According to PET-MAD-S 1.6 (machine-learned potential), AuGaSeTe (space group P3m1) has a cell volume per atom of 27.6 Å^3/atom.

According to PBE+D3, zinc-blende BP has a cell volume per atom of 11.5 Å^3/atom. As measured, BP (F-43m) has a volume of 11.68 Å³/atom (diffraction).

According to rSCAN, AlMoN2 (space group P-3m1) has a cell volume per atom of 9.1 Å^3/atom.

According to DFT-PBEsol, T1-phase NaNbO3 ((001) in-plane biaxial strain of -1.5%) has a cell volume per atom of 11.5 Å^3/atom. In experiments on unstrained NaNbO3 (Pbcm), the volume is 11.89 Å³/atom (diffraction).

According to DFT-PBEsol, wurtzite InSb has a cell volume per atom of 34.5 Å^3/atom. As measured, InSb (F-43m) has a volume of 34.12 Å³/atom (diffraction).

At the DFT-PBEsol level, CuPt-ordered InGaP2 (space group R3m) shows a cell volume per atom of 22.7 Å^3/atom.

At the PET-MAD-S 1.6 (machine-learned potential) level, Pb2SSe (space group P4/mmm) ((001) in-plane biaxial strain of -1.2%) shows a cell volume per atom of 27.6 Å^3/atom.

According to PBE+D3(BJ), CdI2-type HfSe2 has a cell volume per atom of 24.3 Å^3/atom.

According to DFT-PBEsol, wurtzite AsIn (space group P6_3mc) has a cell volume per atom of 28.2 Å^3/atom. Experimentally, AsIn (F-43m) has a volume of 27.79 Å³/atom (diffraction).

According to DFT (LDA), theta-Ni2Si (space group P6_3/mmc) has a cell volume per atom of 10.3 Å^3/atom. In experiments on it, the volume is 10.51 Å³/atom (diffraction).

According to DFT-PBEsol, Al2MgO4 spinel ((001) in-plane biaxial strain of -1%) has a cell volume per atom of 9.4 Å^3/atom. In experiments on unstrained Al2MgO4 (Fd-3m), the volume is 9.42 Å³/atom (diffraction).

At the SevenNet-l3i5 (machine-learned potential) level, TiRu3O8 (space group P2/m) (-1% biaxial strain in the (001) plane) shows a cell volume per atom of 10.7 Å^3/atom.

According to PET-MAD-S 1.6 (machine-learned potential), O5SbTa (space group I4mm) (P = 20 GPa) has a cell volume per atom of 15.3 Å^3/atom.

At the Stillinger-Weber (force field) level, CdZnTe2 (space group R3m) shows a cell volume per atom of 31.0 Å^3/atom.

At the MACE-MPA-0 (machine-learned potential) level, AlGaIn2S6 (space group Cm) shows a cell volume per atom of 23.2 Å^3/atom.

According to PET-MAD-S 1.6 (machine-learned potential), C4NbTa3 (space group I4/mmm) ([100] axis strained uniaxially by -0.75%) has a cell volume per atom of 11.1 Å^3/atom.